{"formula": "Ta2Mo8Ge3Si3", "sg": "C2", "xc": "PET-OMat-S (machine-learned potential)", "bulk modulus [GPa]": 210}
{"formula": "LaYTa₂O₈", "sg": "C2", "xc": "B3LYP", "calculated largest gap near E_F [eV]": 5.931, "calculated ε(lowest unoccupied) − ε(highest occupied) [eV]": 5.931}
{"formula": "SbAs", "sg": "R3m", "xc": "HSE06", "calculated bandgap energy [eV]": 0.00, "observed": "band gap 0 eV (metallic, no gap)"}
{"formula": "Pt3Se4Te2", "sg": "C2/m", "case": "(010) surface, 3.9 Å film", "xc": "r2SCAN+rVV10", "E_vac − E_F [eV]": 5.36}
{"formula": "SnO₂", "sg": "P3₂21", "case": "(0001) face, t_film = 6.4 Å", "xc": "HSE06@PBE", "ionisation energy [eV]": 9.33, "observed": "SnO2 (P42/mnm): ionisation energy 7.9 eV"}
{"formula": "wurtzite HgS", "case": "(112̄0) face, t_film = 4.2 Å", "xc": "PBE", "EA [eV]": 4.09}
{"formula": "KF", "sg": "Fm-3m", "case": "(001) surface, 5.4 Å film", "xc": "PBE0@PBE", "calculated bandgap energy [eV]": 7.66, "observed": "bulk KF (Fm-3m): band gap 11.0 eV"}
{"formula": "Hf4ZrSe10", "sg": "C2/m", "case": "sheet, 2 layers", "xc": "LDA", "remark": "doubtful", "electron effective mass m* [m_e]": 0.36}
{"formula": "BaSb₂", "sg": "C2/m", "case": "(010) face, t_film = 7.7 Å", "xc": "PBEsol", "N(E) within ~0.2 eV of E_F [states/eV per atom]": 0.559}
{"formula": "ordered W₀.₅Mo₀.₅Se₂", "sg": "Pmma", "case": "2D sheet, 1-layer", "xc": "HSE06@PBE", "EA [eV]": 3.27}
{"formula": "rock-salt PbTe", "sg": "Fm-3m", "case": "(001) surface, 13.1 Å film", "xc": "HSE06", "calculated lowest direct bandgap [eV]": 1.626, "observed": "bulk PbTe (rocksalt, Fm-3m): smallest direct gap 0.32 eV (300 K)"}
{"formula": "SrTiO₃", "sg": "R3m", "case": "vanadium substituting for Ti, x_V = 14.3%", "xc": "PBE", "largest single-site spin moment (m_max) [Bohr magnetons]": 0.757}
{"formula": "HfVSi₄", "sg": "Amm2", "case": "(010) face, t_film = 3.6 Å", "xc": "PBE", "E_vac − E_F [eV]": 4.53}
{"formula": "Ta₂WSi₆", "sg": "C222", "case": "Sn substituting for Si (SnSi) (next to 9 Si, 2 Ta and 3 W), x_Sn = 4.17%", "xc": "r²SCAN", "N(E) within ~0.4 eV of E_F [states/eV per atom]": 0.255}
{"formula": "ScTlS2", "sg": "P63/mmc", "case": "Sn substituting for Sc, 12.5% Sn", "xc": "PBE0", "remark": "doubtful", "net spin magnetic moment per cell [Bohr magnetons]": 0.500, "largest single-site spin moment (m_max) [Bohr magnetons]": 0.124}
{"formula": "PdTeSe", "sg": "P3m1", "case": "C substituting for Se (CSe), substitution level 1/9", "xc": "r²SCAN", "lattice parameter a [angstrom]": 3.889, "lattice parameter c [angstrom]": 5.076, "⟨d_NN⟩ (dopant site, 3-fold coordination) [angstrom]": 2.077, "volume change per atom [%]": -1.343}
{"formula": "hexagonal La₂O₃", "sg": "P3̄m1", "case": "(001) face, t_film = 6.0 Å", "xc": "HSE06", "calculated bandgap energy [eV]": 5.17, "observed": "bulk La2O3 (P-3m1): band gap 5.5 eV"}
{"formula": "NaMnP", "sg": "P4/nmm", "xc": "PBE", "formation energy [eV atom⁻¹]": -0.46}
{"formula": "ordered SiSe₀.₅S₁.₅", "sg": "Cm", "xc": "LDA", "atomic volume [Å³/atom]": 23.6}
{"formula": "HfSnTe₂S₂", "sg": "P2/m", "xc": "LAK", "N(E) within ~0.4 eV of E_F [states/eV per atom]": 0.192}
{"formula": "CdAl4", "sg": "R-3m", "case": "neutral Al vacancy (next to 9 Al and 3 Cd), 35-atom cell", "xc": "PBEsol", "remark": "doubtful", "N(E) within ~0.4 eV of E_F [states/eV per atom]": 0.380}
{"formula": "ordered CdS₀.₂₅Se₀.₂₅Te₀.₅", "sg": "R3m", "case": "(112̄0) face, t_film = 11.0 Å", "xc": "HSE06", "calculated bandgap energy [eV]": 1.98}
{"formula": "Ta₄InTe₄Se₄", "sg": "F4̄3m", "xc": "PBEsol", "remark": "doubtful", "N(E) within ~0.4 eV of E_F [states/eV per atom]": 0.430}
{"formula": "Mg₂PBr", "sg": "R3m", "xc": "PET-OMAD-S (machine-learned potential)", "atomic volume [Å³/atom]": 26.9}